Calculated properties

Q: What does GGA-PBE give for monoclinic TiGe₃O₈ (C2/m)?
A: The orientationally averaged effective hole mass (harmonic average) is 1.438 m0.

Task: estimate the GGA-PBEsol result for tetragonal SrCdOsO₄ (I4mm).
Answer: density of states N(E) averaged over approximately EF ± 0.2 eV 0.378 states/eV per atom

Q: What does GGA-PBE give for monoclinic Ta₃IrO₈ (P2/m)?
A: The mean atomic volume is 12 Å³/atom.

Q: What does PBEsol0 give for trigonal CdZnO₂ (P3m1) (-0.5% biaxial strain in the (0001) plane)?
A: The computed min. direct gap is 2.059 eV.

Task: estimate the GGA-PBE result for tetragonal WO₂Se (P4/mmm).
Answer: computed band-gap energy 0.0 eV

Task: estimate the TPSS result for a sheet of PbBi₂Te₄.
Answer: computed band-gap energy 1.1 eV

In experiments on PbTe (Fm-3m), the volume is 33.90 Å³/atom (diffraction).
Task: estimate the r²SCAN result for B1 lead(II) telluride.
Answer: mean atomic volume 35 Å³/atom

Q: What does GGA-PBE give for Heusler MgNi2In (Fm-3m)?
A: The mean atomic volume is 15 Å³/atom.